HSE06 hybrid DFT run on tetragonal RhCo4Ga5 intermetallic (P4/mmm), (110) face, 4.1 Å thick layer finished: magnetic moment = 0.6 μB per atom
r2SCAN+D3(BJ) run on trigonal ordered Hf0.25Ti0.75Se2 (P-3m1) finished: heat of formation = -1.4 eV atom⁻¹
DFT-LDA run on V2GaC (P63/mmc), Ir substituting for Ga, 1 in 8 (remark: doubtful: it includes the strain energy of another functional's geometry) finished: substitutional energy = 0.6 eV
HSE06 hybrid DFT run on orthorhombic francium cadmium selenide (Fr2CdSe2) (Ibam), neutral cadmium vacancy defect (v_Cd), 30 atoms per supercell finished: calculated maximum gap around the Fermi energy = 1.838 eV, calculated HOMO-LUMO gap = 0.423 eV, net spin magnetic moment per cell = 2 μ_B, maximum local spin moment = 0.368 μ_B
HSE06 hybrid DFT run on rhombohedral zirconium chromium nitride (Zr6CrN7) (R-3m), neutral zirconium vacancy defect (v_Zr) (site 2 of 3), 42 atoms per supercell finished: density of electronic states g(E) within roughly 0.4 eV on either side of the Fermi level = 0.221 states/eV per atom, spin polarization P close to the Fermi level = -11.16 %, maximum local spin moment = 2.519 μ_B
r2SCAN+SOC run on hexagonal barium palladium phosphide (BaPdP) (P-6m2), neutral native barium interstitial (Ba_i), 24 atoms per supercell (remark: doubtful) finished: density of electronic states g(E) within roughly 0.4 eV on either side of the Fermi level = 0.268 states/eV per atom
r2SCAN+SOC run on monoclinic CaAg6Al6 intermetallic (C2/m), neutral antisite calcium on the silver sublattice (Ca_Ag) (site 1 of 3), pure-element reservoirs, 26-atom supercell (remark: doubtful: it includes the strain energy of another functional's geometry) finished: E_f = -1.0 eV
HSE06@PBE run on trigonal Hf2 S2 Se4 Zr1 (P3m1), neutral antisite zirconium on the hafnium sublattice (Zr_Hf) (next to 3 S and 3 Se), 36 atoms per supercell finished: calculated maximum gap around the Fermi energy = 1.227 eV, calculated HOMO-LUMO gap = 1.227 eV
HSE06 hybrid DFT run on trigonal CoNi3Cu2 intermetallic (P3m1), (11-20) face, 7.4 Å thick layer (remark: doubtful: it includes the strain energy of another functional's geometry) finished: surface energy per unit area = 1.5 J/m2
DFT (PBEsol) run on triclinic C1 Ge1 Si1 (P1), substitutional arsenic impurity at the germanium site (As_Ge) (site 3 of 4), site fraction 1/8 finished: density of electronic states g(E) within roughly 0.4 eV on either side of the Fermi level = 0.186 states/eV per atom
HISS run on monoclinic silver thallium chromium chloride (AgTl2CrCl6) (C2/m), (010) face, 10.3 Å thick layer finished: IP = 8.0 eV
OFR2 run on tetragonal La2AgCu3Al4 intermetallic (P-4m2), substitutional platinum impurity at the silver site (Pt_Ag), site fraction 1/4 finished: density of electronic states g(E) within roughly 0.4 eV on either side of the Fermi level = 0.627 states/eV per atom
HSE06 hybrid DFT run on orthorhombic Ti4NiAl7 intermetallic (Immm), (001) face, 6.0 Å thick layer (remark: doubtful: it includes the strain energy of another functional's geometry) finished: surface energy per unit area = 1.9 J/m2
HSE06 hybrid DFT run on tetragonal Al2 Se4 Te1 (I4/m) finished: calculated energy band gap = 2.3 eV
DFT (PBEsol) run on delafossite ScCuO2 (R-3m), Hf substituting for Sc, 1 in 13 finished: calculated maximum gap around the Fermi energy = 2.165 eV, calculated HOMO-LUMO gap = 0.000 eV [experimental value: undoped ScCuO2 (3-layer polytype, R-3m): optical gap = 3.88 eV (powder, UV-vis absorption spectra)]
DFT (PBEsol) run on Rb3Lu2ScPo6 (C2/m) (remark: doubtful: it relaxed to a cell whose proportions differ from the given one's by over 8%) finished: average electron effective mass = 0.50 m₀
HSE06 hybrid DFT run on tetragonal Hf5MoRu4 intermetallic (P4/mmm) finished: calculated energy band gap = 0.0 eV
DFT (PBEsol) run on hexagonal CaZnPb intermetallic (P63mc), (11-20) face, 11.8 Å thick layer finished: work function φ = 3.7 eV
PBEsol+SOC run on cubic Ti3Sn intermetallic (Pm-3m), substitutional lutetium impurity at the tin site (Lu_Sn), site fraction 1/8 finished: density of electronic states g(E) within roughly 0.4 eV on either side of the Fermi level = 1.405 states/eV per atom
DFT (PBEsol) run on orthorhombic Ge2 Mo1 Pt2 Si1 (Pmc21), (110) face, 9.9 Å thick layer finished: surface energy per unit area = 1.9 J/m2
r2SCAN+SOC run on orthorhombic B2 Ga1 In1 P4 (Amm2), neutral native gallium interstitial (Ga_i), pure-element reservoirs, 32-atom supercell (remark: doubtful: it includes the strain energy of another functional's geometry) finished: E_f = 3.3 eV
HISS run on tetragonal hafnium tantalum silicide (HfTa4Si3) (I4/mcm), (101) face, 11.3 Å thick layer finished: density of electronic states g(E) within roughly 0.2 eV on either side of the Fermi level = 0.394 states/eV per atom
HSE06 hybrid DFT run on LaAg4Al2 intermetallic, (100)-oriented film, ~10 Å thick, indexed on the ordered crystal's axes, outermost Ag replaced by Cu (remark: doubtful) finished: density of electronic states g(E) within roughly 0.2 eV on either side of the Fermi level = 0.383 states/eV per atom
HISS run on In5Sn6 (C2/m), (110) surface, 10.8 Å film (remark: doubtful: it includes the strain energy of another functional's geometry) finished: surface energy per unit area = 0.4 J/m2
HSE12s run on tetragonal tantalum tungsten silicide (Ta2WSi2) (P4/mbm), neutral antisite tantalum on the tungsten sublattice (Ta_W), 30 atoms per supercell finished: density of electronic states g(E) within roughly 0.4 eV on either side of the Fermi level = 0.422 states/eV per atom
r2SCAN meta-GGA run on tetragonal La4YGa5 intermetallic (P4/mmm), (110) face, 10.3 Å thick layer finished: work function φ = 2.9 eV
r2SCAN+D3(BJ) run on 2H-tungsten disulfide, substitutional gadolinium impurity at the tungsten site (Gd_W), site fraction 1/8 (remark: doubtful) finished: net spin magnetic moment per cell = 4.938 μ_B, maximum local spin moment = 6.829 μ_B
r2SCAN meta-GGA run on hexagonal Co2PdNi intermetallic (P-6m2), (11-20) face, 3.8 Å thick layer finished: magnetic moment = 1.3 μB per atom
DFT (PBEsol) run on CsKSiF6 (F-43m) finished: average electron effective mass = 0.54 m₀
HSEsol run on orthorhombic Br1 I1 Pb1 (Pnma), (100) face, 8.7 Å thick layer finished: calculated direct gap E_g,dir = 3.350 eV
HSE06 hybrid DFT run on cesium technetium bromide (Cs2TcBr6), (110)-oriented film, with a thickness of about 11 Å, orientation given in the ordered crystal's own axes (remark: doubtful: the run may have ended in a false, metastable or unconverged electronic or spin state) finished: calculated energy band gap = 0.0 eV
DFT (PBEsol) run on monoclinic La3IrPt2 intermetallic (C2/m), (100) face, 6.9 Å thick layer finished: surface energy per unit area = 1.1 J/m2